Relaxed structures from a DFT study of Re on Bi's site in Bi2Te3 (R-3m)

They can include metastable forms and reference structures, such as a clean host or a free molecule. Learned potentials proposed many of the starting structures, and made any amorphous part.

A periodic cell (Bi37ReTe57, charge +1, atomic moments summing to 2.6 μB), relaxed in r2SCAN+rVV10:
95
Lattice="-4.3949 10.1496 -10.4599 -15.3822 3.8061 0 -4.3949 12.687 10.4599" pbc="T T T"
Bi -17.594 12.682 -8.433
Bi -13.2 12.682 -8.433
Bi -8.801 12.676 -8.43
Te -13.163 15.235 -6.754
Te -4.396 7.61 -6.733
Te -15.38 11.413 -6.737
Te -10.986 11.41 -6.734
Te -6.593 11.411 -6.735
Te -17.573 15.224 -6.738
Te -8.777 15.214 -6.745
Te -13.168 17.77 -3.771
Te -10.986 6.36 -3.728
Te -6.586 6.362 -3.717
Te -17.58 10.163 -3.728
Te -13.171 10.162 -3.726
Te -8.775 10.168 -3.717
Te -4.39 10.173 -3.743
Te -15.364 13.971 -3.725
Te -10.938 13.953 -3.69
Te -6.585 13.972 -3.724
Te -17.578 17.781 -3.723
Te -8.785 17.777 -3.723
Bi -17.557 12.694 -2.063
Bi -15.35 16.524 -2.05
Bi -13.178 5.084 -2.038
Bi -8.789 5.09 -2.022
Bi -4.384 5.091 -2.022
Bi -15.358 8.89 -2.034
Bi -10.971 8.883 -2.019
Bi -6.576 8.896 -2.04
Bi -13.168 12.683 -2.007
Bi -8.776 12.706 -2.031
Bi -19.771 16.521 -2.044
Bi -10.953 16.522 -2.005
Bi -6.573 16.517 -2.014
Bi -17.58 20.332 -2.023
Bi -13.17 20.327 -2.022
Bi -8.775 20.319 -2.028
Te -0.004 0.013 0.003
Te -10.986 3.814 0.001
Te -6.587 3.828 0.002
Te -2.195 3.824 0.003
Te -13.183 7.614 -0.007
Te -8.779 7.622 -0.002
Te -15.376 11.42 -0.019
Te -10.968 11.423 0.006
Te -13.186 15.227 0.003
Te -8.787 15.216 0.017
Te -19.779 19.039 -0.003
Te -15.395 19.039 0
Te -10.987 19.032 0.007
Te -21.982 22.842 0.001
Te -17.585 22.846 0.002
Te -13.196 22.833 0
Te -4.392 7.876 0.147
Te -17.786 15.111 0.15
Te -6.368 11.289 0.16
Re -4.396 10.151 1.776
Bi -15.394 6.341 2.033
Bi -10.998 6.341 2.016
Bi -6.582 6.333 2.005
Bi -17.61 10.144 1.992
Bi -13.205 10.149 2.021
Bi -8.797 10.156 2.019
Bi -6.611 13.936 2.022
Bi -15.39 13.971 2.008
Bi -11.016 13.953 2.048
Bi -17.578 17.76 2.014
Bi -13.2 17.765 2.037
Bi -8.8 17.755 2.04
Bi -19.792 21.559 2.029
Bi -15.403 21.56 2.039
Bi -11.004 21.562 2.029
Te -17.878 12.865 3.41
Te -19.774 16.144 3.422
Te -6.3 9.044 3.456
Te -15.406 8.905 3.711
Te -10.978 8.885 3.713
Te -13.219 12.674 3.733
Te -8.796 12.688 3.732
Te -15.388 16.486 3.725
Te -10.998 16.497 3.735
Te -6.582 16.465 3.732
Te -17.599 20.279 3.735
Te -13.191 20.296 3.734
Te -15.398 11.445 6.735
Te -10.984 11.446 6.737
Te -6.601 11.446 6.732
Te -17.592 15.232 6.722
Te -13.19 15.241 6.738
Te -19.786 19.027 6.723
Te -8.796 15.293 6.77
Bi -15.384 13.979 8.43
Bi -10.996 13.969 8.447
Bi -6.572 13.968 8.443

A periodic cell (Bi37ReTe57, charge +1, atomic moments summing to 2.6 μB), relaxed in r2SCAN+rVV10:
95
Lattice="-4.3949 10.1496 -10.4599 -15.3822 3.8061 0 -4.3949 12.687 10.4599" pbc="T T T"
Bi -17.581 12.691 -8.411
Bi -13.191 12.698 -8.412
Bi -8.793 12.688 -8.41
Te -4.396 7.616 -6.698
Te -15.383 11.422 -6.697
Te -10.99 11.418 -6.7
Te -6.592 11.426 -6.696
Te -17.575 15.237 -6.699
Te -8.783 15.235 -6.706
Te -13.16 15.259 -6.699
Te -10.982 6.346 -3.764
Te -17.574 10.159 -3.76
Te -13.173 10.151 -3.763
Te -8.777 10.154 -3.753
Te -4.387 10.159 -3.775
Te -15.361 13.961 -3.764
Te -6.582 13.961 -3.754
Te -17.572 17.769 -3.763
Te -8.798 17.774 -3.765
Te -6.586 6.359 -3.749
Te -10.947 13.948 -3.739
Te -13.173 17.765 -3.746
Bi -13.181 5.076 -2.052
Bi -4.39 5.066 -2.059
Bi -15.365 8.878 -2.05
Bi -6.585 8.892 -2.052
Bi -17.567 12.697 -2.068
Bi -8.796 12.703 -2.062
Bi -19.77 16.507 -2.056
Bi -15.344 16.521 -2.081
Bi -8.795 5.083 -2.034
Bi -10.982 8.877 -2.035
Bi -13.18 12.675 -2.019
Bi -10.955 16.513 -2.011
Bi -6.589 16.516 -2.035
Bi -17.59 20.323 -2.045
Bi -13.179 20.335 -2.028
Bi -8.781 20.31 -2.045
Te -15.385 3.818 0.004
Te -10.985 3.815 0.005
Te -6.583 3.832 0.005
Te -2.199 3.823 0.002
Te -13.182 7.615 -0.003
Te -8.78 7.624 -0.002
Te -15.372 11.417 -0.017
Te -10.966 11.423 0.007
Te -13.198 15.229 0
Te -8.79 15.212 0.015
Te -19.783 19.04 -0.012
Te -15.398 19.026 -0.009
Te -10.988 19.031 0.007
Te -21.98 22.844 0.001
Te -17.586 22.85 0.001
Te -13.196 22.839 0.007
Te -4.385 7.877 0.155
Te -6.368 11.301 0.161
Te -17.797 15.102 0.161
Re -4.397 10.156 1.787
Bi -15.386 6.352 2.049
Bi -10.985 6.354 2.04
Bi -6.573 6.352 2.019
Bi -17.599 10.151 2.017
Bi -13.19 10.156 2.044
Bi -8.781 10.165 2.032
Bi -6.603 13.941 2.029
Bi -15.392 13.976 2.021
Bi -17.574 17.755 2.018
Bi -19.787 21.561 2.045
Bi -15.396 21.562 2.049
Bi -11.009 13.96 2.059
Bi -13.189 17.77 2.051
Bi -8.792 17.76 2.052
Bi -10.993 21.573 2.05
Te -17.878 12.865 3.443
Te -19.774 16.154 3.447
Te -6.292 9.059 3.456
Te -15.399 8.914 3.757
Te -10.965 8.895 3.762
Te -13.225 12.694 3.766
Te -8.795 12.698 3.761
Te -15.395 16.496 3.754
Te -10.997 16.504 3.769
Te -6.584 16.471 3.763
Te -17.601 20.277 3.761
Te -13.193 20.305 3.767
Te -15.407 11.439 6.689
Te -10.984 11.438 6.699
Te -6.594 11.423 6.695
Te -17.591 15.225 6.683
Te -13.188 15.235 6.702
Te -8.791 15.263 6.724
Te -19.78 19.008 6.691
Bi -15.393 13.973 8.411
Bi -11.008 13.963 8.435
Bi -6.575 13.952 8.431

A periodic cell (Bi37ReTe57, atomic moments summing to 1.8 μB), relaxed in r2SCAN+rVV10:
95
Lattice="-4.3949 10.1496 -10.4599 -15.3822 3.8061 0 -4.3949 12.687 10.4599" pbc="T T T"
Bi -17.585 12.693 -8.421
Bi -13.189 12.702 -8.419
Bi -8.793 12.696 -8.42
Te -4.399 7.615 -6.707
Te -15.385 11.426 -6.705
Te -10.991 11.42 -6.707
Te -6.596 11.428 -6.706
Te -17.577 15.239 -6.707
Te -8.779 15.244 -6.711
Te -13.158 15.259 -6.705
Te -10.982 6.346 -3.77
Te -17.577 10.158 -3.761
Te -13.178 10.151 -3.771
Te -8.78 10.157 -3.759
Te -4.392 10.161 -3.769
Te -15.364 13.964 -3.765
Te -6.586 13.956 -3.759
Te -17.585 17.767 -3.76
Te -8.804 17.774 -3.774
Te -6.581 6.355 -3.747
Te -10.946 13.943 -3.745
Te -13.193 17.762 -3.748
Bi -13.184 5.071 -2.06
Bi -15.37 8.869 -2.059
Bi -17.569 12.697 -2.059
Bi -8.789 12.694 -2.068
Bi -15.355 16.515 -2.078
Bi -8.798 20.311 -2.058
Bi -8.788 5.086 -2.042
Bi -4.391 5.086 -2.047
Bi -10.982 8.882 -2.044
Bi -6.579 8.902 -2.029
Bi -13.179 12.676 -2.023
Bi -19.779 16.5 -2.041
Bi -10.96 16.498 -2.011
Bi -6.604 16.514 -2.045
Bi -17.597 20.317 -2.05
Bi -13.187 20.324 -2.037
Te -0.005 0.01 -0.002
Te -10.986 3.814 0
Te -6.589 3.827 -0.005
Te -2.196 3.801 -0.018
Te -13.182 7.614 -0.009
Te -8.784 7.622 -0.009
Te -15.368 11.407 -0.028
Te -10.973 11.424 -0.006
Te -13.204 15.23 -0.016
Te -8.809 15.222 -0.01
Te -19.79 19.045 -0.016
Te -15.402 19.032 -0.016
Te -10.992 19.03 0
Te -21.984 22.84 -0.004
Te -17.59 22.849 -0.002
Te -13.198 22.838 0.005
Te -4.377 7.878 0.15
Te -6.368 11.302 0.176
Te -17.798 15.097 0.154
Re -4.396 10.157 1.794
Bi -15.388 6.362 2.042
Bi -10.979 6.355 2.04
Bi -6.56 6.37 2.017
Bi -13.181 10.15 2.042
Bi -17.586 10.165 2.023
Bi -8.77 10.168 2.025
Bi -6.602 13.941 2.034
Bi -15.412 13.954 2.02
Bi -11.013 13.957 2.043
Bi -17.598 17.738 2.023
Bi -8.79 17.75 2.044
Bi -13.204 17.761 2.036
Bi -19.794 21.559 2.045
Bi -15.405 21.558 2.042
Bi -10.995 21.569 2.04
Te -6.299 9.065 3.446
Te -17.883 12.858 3.436
Te -19.791 16.147 3.424
Te -15.403 16.484 3.747
Te -15.387 8.915 3.762
Te -10.962 8.891 3.761
Te -13.223 12.687 3.757
Te -8.803 12.7 3.754
Te -11.002 16.499 3.756
Te -6.584 16.481 3.772
Te -17.607 20.274 3.759
Te -13.196 20.3 3.756
Te -15.412 11.439 6.683
Te -10.992 11.438 6.697
Te -6.6 11.418 6.687
Te -17.595 15.222 6.674
Te -13.192 15.228 6.698
Te -8.796 15.271 6.728
Te -19.78 18.998 6.681
Bi -15.4 13.969 8.406
Bi -11.008 13.967 8.435
Bi -6.586 13.965 8.432

A periodic cell (Bi37ReTe57, charge -2), relaxed in r2SCAN+rVV10 with forces of up to 0.11 eV/Å left:
95
Lattice="-4.3949 10.1496 -10.4599 -15.3822 3.8061 0 -4.3949 12.687 10.4599" pbc="T T T"
Bi -17.579 12.692 -8.437
Bi -13.179 12.705 -8.437
Bi -8.789 12.695 -8.445
Te -4.402 7.61 -6.732
Te -15.384 11.427 -6.724
Te -10.985 11.418 -6.729
Te -6.598 11.42 -6.73
Te -17.584 15.229 -6.713
Te -13.171 15.243 -6.691
Te -8.779 15.238 -6.717
Te -10.974 6.35 -3.763
Te -13.18 10.147 -3.76
Te -8.803 17.773 -3.795
Te -6.571 6.362 -3.717
Te -17.588 10.162 -3.731
Te -8.763 10.152 -3.722
Te -4.388 10.153 -3.717
Te -15.382 13.947 -3.724
Te -10.922 13.919 -3.724
Te -6.586 13.939 -3.729
Te -17.591 17.746 -3.736
Te -13.203 17.728 -3.748
Bi -13.187 5.068 -2.07
Bi -15.374 8.875 -2.054
Bi -15.369 16.477 -2.055
Bi -6.615 16.504 -2.059
Bi -17.589 20.305 -2.067
Bi -13.218 20.292 -2.057
Bi -8.827 20.299 -2.097
Bi -8.779 5.09 -2.033
Bi -4.379 5.11 -2.018
Bi -10.968 8.883 -2.032
Bi -6.551 8.901 -1.96
Bi -17.573 12.707 -1.975
Bi -13.149 12.658 -1.997
Bi -8.754 12.676 -2.024
Bi -19.764 16.475 -1.976
Bi -10.968 16.462 -1.999
Te -10.986 3.809 -0.005
Te -6.594 3.801 -0.022
Te -2.188 3.786 -0.026
Te -13.18 7.606 -0.007
Te -8.795 7.609 -0.005
Te -15.359 11.398 -0.02
Te -10.984 11.416 -0.008
Te -13.169 15.231 -0.034
Te -8.797 15.227 -0.015
Te -15.384 19.049 -0.044
Te -10.978 19.033 -0.024
Te -19.789 19.055 -0.022
Te -21.979 22.844 -0.016
Te -17.588 22.849 -0.016
Te -13.19 22.828 -0.019
Te -4.39 7.874 0.2
Te -6.356 11.283 0.211
Te -17.809 15.091 0.195
Re -4.389 10.141 1.878
Bi -10.969 6.35 2.046
Bi -15.38 6.357 2.027
Bi -13.162 10.144 2.045
Bi -15.402 13.94 2.048
Bi -10.991 13.945 2.031
Bi -8.788 17.75 2.013
Bi -17.616 17.756 2.039
Bi -13.208 17.758 1.995
Bi -19.796 21.563 2.021
Bi -15.409 21.556 2.01
Bi -10.994 21.567 2.008
Bi -6.575 6.381 2.063
Bi -8.75 10.139 2.074
Bi -17.57 10.175 2.059
Bi -6.563 13.938 2.06
Te -17.904 12.887 3.433
Te -19.767 16.098 3.428
Te -6.236 9.084 3.451
Te -15.399 16.493 3.722
Te -11 16.502 3.721
Te -13.193 20.296 3.719
Te -15.375 8.906 3.765
Te -10.961 8.864 3.774
Te -13.199 12.676 3.759
Te -8.776 12.69 3.755
Te -6.577 16.487 3.757
Te -17.61 20.292 3.752
Te -15.415 11.437 6.681
Te -10.993 11.432 6.687
Te -6.6 11.417 6.664
Te -17.589 15.226 6.659
Te -13.19 15.231 6.698
Te -8.789 15.295 6.736
Te -19.771 19.002 6.678
Bi -15.408 13.966 8.389
Bi -11 13.995 8.44
Bi -6.59 13.969 8.427
Te -19.776 16.501 10.442

A periodic cell (Bi37ReTe57, charge -1, atomic moments summing to 0.9 μB), relaxed in r2SCAN+rVV10 with forces of up to 0.14 eV/Å left:
95
Lattice="-4.3949 10.1496 -10.4599 -15.3822 3.8061 0 -4.3949 12.687 10.4599" pbc="T T T"
Bi -17.588 12.693 -8.418
Bi -13.19 12.706 -8.418
Bi -8.794 12.694 -8.422
Te -4.406 7.616 -6.707
Te -15.392 11.428 -6.702
Te -10.992 11.417 -6.71
Te -6.6 11.422 -6.707
Te -17.583 15.232 -6.696
Te -8.78 15.238 -6.697
Te -13.168 15.252 -6.683
Te -10.978 6.351 -3.761
Te -13.178 10.147 -3.768
Te -8.803 17.784 -3.792
Te -6.58 6.364 -3.727
Te -17.584 10.161 -3.745
Te -8.77 10.154 -3.734
Te -4.393 10.155 -3.74
Te -10.932 13.93 -3.738
Te -15.376 13.96 -3.748
Te -6.587 13.954 -3.746
Te -13.205 17.749 -3.745
Te -17.578 17.759 -3.746
Bi -13.185 5.072 -2.062
Bi -15.369 8.875 -2.056
Bi -15.367 16.493 -2.059
Bi -6.612 16.518 -2.056
Bi -17.591 20.315 -2.061
Bi -13.198 20.315 -2.052
Bi -8.814 20.31 -2.074
Bi -8.784 5.095 -2.029
Bi -4.384 5.108 -2.025
Bi -10.974 8.889 -2.031
Bi -6.564 8.906 -1.983
Bi -17.57 12.707 -2.015
Bi -13.165 12.67 -2.01
Bi -8.767 12.692 -2.044
Bi -19.77 16.487 -2.004
Bi -10.968 16.486 -2.014
Te -0.008 0.01 -0.004
Te -10.991 3.814 0.007
Te -6.594 3.813 -0.005
Te -2.193 3.792 -0.018
Te -13.184 7.611 -0.002
Te -8.792 7.619 0.005
Te -15.366 11.404 -0.019
Te -10.985 11.427 -0.006
Te -13.181 15.233 -0.028
Te -8.808 15.233 -0.013
Te -15.392 19.043 -0.032
Te -10.992 19.031 -0.006
Te -19.79 19.054 -0.018
Te -21.987 22.845 -0.006
Te -13.196 22.835 -0.003
Te -17.591 22.854 -0.004
Te -4.379 7.881 0.194
Te -6.355 11.294 0.205
Te -17.804 15.094 0.174
Re -4.392 10.154 1.864
Bi -15.388 6.359 2.047
Bi -6.564 6.369 2.048
Bi -17.582 10.158 2.047
Bi -6.595 13.945 2.041
Bi -15.408 13.954 2.039
Bi -11.007 13.954 2.047
Bi -17.605 17.741 2.024
Bi -13.214 17.758 2.028
Bi -8.797 17.754 2.037
Bi -19.799 21.564 2.039
Bi -15.414 21.555 2.032
Bi -11.001 21.566 2.031
Bi -10.977 6.357 2.057
Bi -13.174 10.149 2.051
Bi -8.766 10.169 2.06
Te -6.284 9.064 3.431
Te -17.881 12.863 3.419
Te -19.781 16.149 3.418
Te -15.408 16.487 3.749
Te -13.201 20.299 3.75
Te -15.379 8.908 3.777
Te -10.964 8.886 3.784
Te -13.216 12.688 3.767
Te -8.79 12.705 3.768
Te -11.008 16.503 3.752
Te -6.586 16.487 3.77
Te -17.612 20.278 3.757
Te -15.413 11.443 6.675
Te -10.99 11.443 6.688
Te -6.596 11.421 6.669
Te -17.597 15.224 6.669
Te -13.192 15.236 6.701
Te -8.793 15.29 6.734
Te -19.775 19 6.681
Bi -15.403 13.971 8.4
Bi -11.003 13.986 8.438
Bi -6.588 13.968 8.43

A periodic cell (Bi19ReTe30, charge +4), relaxed in HSE06 with forces of up to 0.15 eV/Å left:
50
Lattice="-10.9873 3.8061 0 -2.1975 6.3435 -10.4599 -2.1975 -8.8809 -10.4599" pbc="T T T"
Te -4.42 -2.503 -20.867
Bi -8.756 -0.198 -18.996
Bi -13.166 -0.006 -18.845
Te -10.931 -1.239 -17.15
Te -13.211 2.533 -17.193
Te -6.599 -1.325 -17.145
Te -4.377 -2.455 -14.275
Te -13.173 -2.467 -14.217
Te -8.761 -2.507 -14.239
Te -10.953 1.272 -14.194
Te -6.554 1.304 -14.201
Te -13.174 5.1 -14.207
Bi -13.27 0.044 -12.572
Bi -8.835 -0.012 -12.559
Bi -6.553 3.801 -12.551
Bi -10.908 3.894 -12.597
Bi -10.972 -3.801 -12.482
Bi -6.593 -3.776 -12.528
Bi -13.155 7.565 -12.509
Bi -4.404 0.03 -12.435
Te -8.772 -5.083 -10.477
Te -10.971 -1.25 -10.437
Te -4.404 2.547 -10.442
Te -8.771 2.578 -10.416
Te -11.042 6.309 -10.434
Te -6.61 6.321 -10.417
Te -4.372 -4.736 -10.214
Te -6.279 -1.454 -10.187
Te -2.531 -1.421 -10.089
Bi -2.246 -6.502 -8.51
Bi -8.911 -2.425 -8.524
Bi -10.912 1.395 -8.49
Re -4.355 -2.63 -8.35
Bi -6.637 1.244 -8.442
Bi -2.202 1.269 -8.359
Bi -4.4 4.993 -8.329
Bi -8.777 5.052 -8.315
Te -6.305 -3.689 -7.122
Te -2.447 -3.606 -6.99
Te -4.456 -0.356 -6.924
Te -8.849 -0.013 -6.716
Te -6.607 3.718 -6.637
Te -11.017 3.781 -6.627
Te -2.196 3.778 -6.63
Te -6.563 -1.218 -3.786
Te -2.192 -1.21 -3.83
Te -4.392 2.565 -3.794
Te -8.784 2.581 -3.75
Bi -2.217 1.27 -2.144
Bi -6.61 1.35 -2.01

A periodic cell (Bi19ReTe30, charge +1, net moment 3 μB), relaxed in HSE06 with forces of up to 0.17 eV/Å left:
50
Lattice="-10.9873 3.8061 0 -2.1975 6.3435 -10.4599 -2.1975 -8.8809 -10.4599" pbc="T T T"
Bi -13.176 0.013 -18.855
Bi -8.759 -0.031 -18.911
Te -10.966 -1.247 -17.158
Te -13.193 2.536 -17.186
Te -6.596 -1.293 -17.148
Te -4.351 -2.473 -14.253
Te -13.178 -2.485 -14.215
Te -8.753 -2.484 -14.226
Te -10.959 1.292 -14.154
Te -6.569 1.333 -14.203
Te -13.162 5.139 -14.175
Te -8.811 5.105 -14.187
Bi -10.979 -3.781 -12.487
Bi -6.567 -3.773 -12.541
Bi -13.198 0.002 -12.516
Bi -8.819 0.037 -12.539
Bi -4.4 0.033 -12.492
Bi -6.599 3.823 -12.47
Bi -10.945 3.9 -12.511
Bi -13.175 7.652 -12.474
Te -8.777 -5.068 -10.479
Te -10.973 -1.252 -10.467
Te -2.207 -8.848 -10.446
Te -4.406 2.541 -10.445
Te -8.791 2.563 -10.425
Te -11.001 6.345 -10.437
Te -6.593 6.355 -10.438
Te -4.394 -4.831 -10.318
Te -6.369 -1.398 -10.31
Te -2.426 -1.351 -10.25
Re -4.398 -2.535 -8.675
Bi -2.215 -6.351 -8.456
Bi -8.775 -2.501 -8.432
Bi -6.623 1.248 -8.411
Bi -11.026 1.301 -8.416
Bi -2.201 1.261 -8.379
Bi -8.783 5.07 -8.373
Bi -4.389 5.057 -8.371
Te -6.3 -3.665 -7.061
Te -2.516 -3.652 -7.019
Te -4.424 -0.351 -6.975
Te -8.848 -0.033 -6.688
Te -6.601 3.742 -6.667
Te -11.008 3.779 -6.663
Te -2.205 3.783 -6.661
Te -2.185 -1.21 -3.753
Te -8.77 2.584 -3.751
Te -4.378 2.569 -3.778
Bi -2.205 1.262 -2.079
Bi -6.592 1.329 -2.011

A periodic cell (Bi19ReTe30, net moment 2 μB), relaxed in HSE06:
50
Lattice="-10.9873 3.8061 0 -2.1975 6.3435 -10.4599 -2.1975 -8.8809 -10.4599" pbc="T T T"
Bi -8.767 -0.008 -18.9
Bi -13.186 0.006 -18.843
Te -10.979 -1.263 -17.15
Te -6.599 -1.288 -17.155
Te -13.197 2.52 -17.156
Te -13.173 -2.491 -14.217
Te -8.76 -2.487 -14.225
Te -4.359 -2.476 -14.244
Te -10.961 1.285 -14.153
Te -6.576 1.323 -14.218
Te -13.16 5.114 -14.175
Te -8.815 5.084 -14.181
Bi -10.985 -3.785 -12.484
Bi -6.57 -3.774 -12.531
Bi -13.184 -0.003 -12.492
Bi -8.806 0.035 -12.539
Bi -4.398 0.01 -12.468
Bi -6.615 3.801 -12.455
Bi -10.96 3.882 -12.488
Bi -13.183 7.641 -12.467
Te -2.208 -8.862 -10.451
Te -8.791 -5.081 -10.476
Te -10.983 -1.253 -10.488
Te -6.586 6.343 -10.455
Te -4.408 2.527 -10.437
Te -8.773 2.552 -10.437
Te -10.994 6.342 -10.437
Te -4.408 -4.844 -10.32
Te -6.368 -1.427 -10.303
Te -2.425 -1.371 -10.245
Re -4.402 -2.562 -8.688
Bi -2.206 -6.322 -8.435
Bi -8.759 -2.54 -8.417
Bi -6.613 1.197 -8.398
Bi -2.217 1.227 -8.389
Bi -11.025 1.271 -8.413
Bi -4.392 5.048 -8.377
Bi -8.778 5.056 -8.381
Te -6.298 -3.666 -7.051
Te -2.515 -3.632 -7.028
Te -4.407 -0.392 -6.972
Te -8.841 -0.072 -6.666
Te -6.599 3.728 -6.668
Te -11.005 3.766 -6.673
Te -2.223 3.764 -6.659
Te -2.184 -1.215 -3.751
Te -4.378 2.559 -3.776
Te -8.772 2.572 -3.747
Bi -2.206 1.256 -2.071
Bi -6.592 1.313 -2.004

A periodic cell (Bi19ReTe30, charge -1, net moment 1 μB), relaxed in HSE06:
50
Lattice="-10.9873 3.8061 0 -2.1975 6.3435 -10.4599 -2.1975 -8.8809 -10.4599" pbc="T T T"
Bi -8.779 -0.013 -18.896
Bi -13.2 0.008 -18.839
Te -6.605 -1.29 -17.163
Te -10.999 -1.267 -17.142
Te -13.19 2.521 -17.143
Te -13.186 -2.479 -14.211
Te -8.769 -2.483 -14.208
Te -4.359 -2.501 -14.222
Te -6.582 1.311 -14.216
Te -13.165 5.116 -14.185
Te -8.837 5.082 -14.19
Te -10.969 1.269 -14.124
Bi -10.999 -3.78 -12.487
Bi -6.565 -3.784 -12.493
Bi -8.798 0.019 -12.517
Bi -4.399 0.01 -12.477
Bi -6.639 3.807 -12.457
Bi -10.979 3.868 -12.483
Bi -13.2 7.659 -12.483
Bi -13.195 0.002 -12.442
Te -8.805 -5.085 -10.474
Te -10.982 -1.261 -10.479
Te -4.421 2.528 -10.452
Te -6.594 6.325 -10.473
Te -2.215 6.341 -10.467
Te -8.797 2.568 -10.448
Te -11.001 6.356 -10.447
Te -4.427 -4.839 -10.282
Te -6.355 -1.416 -10.296
Te -2.433 -1.37 -10.233
Re -4.408 -2.557 -8.668
Bi -2.202 -6.317 -8.409
Bi -8.743 -2.541 -8.399
Bi -6.611 1.193 -8.396
Bi -2.238 1.233 -8.398
Bi -11.046 1.262 -8.404
Bi -4.402 5.045 -8.388
Bi -8.792 5.056 -8.389
Te -6.272 -3.693 -7.07
Te -2.553 -3.638 -7.045
Te -4.413 -0.407 -7.001
Te -8.84 -0.075 -6.657
Te -6.602 3.74 -6.669
Te -11.027 3.767 -6.681
Te -2.246 3.765 -6.66
Te -2.208 -1.198 -3.757
Te -8.77 2.582 -3.756
Te -4.38 2.563 -3.765
Bi -2.216 1.278 -2.06
Bi -6.607 1.302 -2.001

A periodic cell (Bi19ReTe30, charge -2), relaxed in HSE06 with forces of up to 0.11 eV/Å left:
50
Lattice="-10.9873 3.8061 0 -2.1975 6.3435 -10.4599 -2.1975 -8.8809 -10.4599" pbc="T T T"
Bi -13.182 -0.009 -18.851
Bi -8.754 -0.014 -18.892
Te -10.982 -1.277 -17.15
Te -6.574 -1.287 -17.176
Te -13.162 2.51 -17.135
Te -13.157 -2.48 -14.215
Te -8.73 -2.478 -14.216
Te -4.337 -2.504 -14.208
Te -6.548 1.311 -14.244
Te -13.149 5.108 -14.184
Te -8.835 5.056 -14.212
Te -10.942 1.255 -14.121
Bi -10.97 -3.79 -12.502
Bi -6.527 -3.795 -12.472
Bi -8.742 0.005 -12.537
Bi -4.37 -0.003 -12.474
Bi -10.956 3.824 -12.482
Bi -6.629 3.804 -12.465
Bi -13.198 7.65 -12.493
Bi -13.161 -0.007 -12.419
Te -8.78 -5.106 -10.488
Te -10.952 -1.261 -10.499
Te -4.41 2.535 -10.464
Te -8.785 2.578 -10.473
Te -6.577 6.313 -10.5
Te -10.978 6.367 -10.468
Te -4.391 -4.827 -10.277
Te -6.328 -1.426 -10.263
Te -2.436 -1.366 -10.228
Re -4.382 -2.587 -8.633
Bi -2.148 -6.327 -8.402
Bi -8.724 -2.56 -8.408
Bi -11.019 1.241 -8.411
Bi -6.596 1.192 -8.388
Bi -2.218 1.23 -8.393
Bi -8.779 5.048 -8.409
Bi -4.379 5.043 -8.403
Te -6.246 -3.686 -7.099
Te -2.535 -3.643 -7.068
Te -4.406 -0.461 -7.063
Te -8.831 -0.087 -6.668
Te -6.58 3.746 -6.67
Te -11.018 3.758 -6.69
Te -2.236 3.77 -6.659
Te -2.198 -1.184 -3.769
Te -8.752 2.581 -3.777
Te -4.354 2.564 -3.76
Bi -2.2 1.282 -2.06
Bi -6.607 1.271 -2.019
Te -10.973 3.79 -0.034

A periodic cell (Bi19ReTe30, charge +3, net moment 1 μB), relaxed in HSE06 with forces of up to 0.13 eV/Å left:
50
Lattice="-10.9873 3.8061 0 -2.1975 6.3435 -10.4599 -2.1975 -8.8809 -10.4599" pbc="T T T"
Bi -8.735 -0.109 -18.935
Bi -13.154 0.016 -18.854
Te -13.192 2.528 -17.166
Te -6.587 -1.313 -17.142
Te -10.938 -1.234 -17.149
Te -4.361 -2.478 -14.279
Te -8.761 5.118 -14.25
Te -13.166 -2.468 -14.216
Te -8.756 -2.497 -14.231
Te -10.952 1.267 -14.203
Te -6.573 1.309 -14.213
Te -13.173 5.128 -14.215
Bi -10.913 3.906 -12.601
Bi -10.975 -3.782 -12.465
Bi -6.569 -3.776 -12.547
Bi -13.219 0.008 -12.547
Bi -8.835 0.014 -12.546
Bi -4.417 0.044 -12.492
Bi -6.592 3.791 -12.494
Bi -13.185 7.629 -12.501
Te -8.776 -5.079 -10.477
Te -4.415 2.534 -10.453
Te -2.21 -8.844 -10.435
Te -10.967 -1.247 -10.444
Te -8.787 2.574 -10.422
Te -11.029 6.322 -10.441
Te -6.595 6.359 -10.434
Te -4.371 -4.791 -10.285
Te -6.355 -1.406 -10.275
Te -2.461 -1.354 -10.177
Re -4.393 -2.498 -8.607
Bi -2.209 -6.386 -8.471
Bi -8.796 -2.474 -8.424
Bi -11.019 1.299 -8.394
Bi -6.639 1.269 -8.426
Bi -2.194 1.286 -8.353
Bi -4.389 5.047 -8.363
Bi -8.785 5.057 -8.354
Te -6.286 -3.676 -7.075
Te -2.511 -3.641 -6.995
Te -4.437 -0.337 -6.943
Te -8.843 -0.024 -6.67
Te -6.604 3.752 -6.657
Te -11.01 3.796 -6.638
Te -2.196 3.794 -6.641
Te -2.201 -1.194 -3.783
Te -8.786 2.596 -3.756
Te -4.395 2.576 -3.788
Bi -2.219 1.275 -2.091
Bi -6.609 1.361 -2.016
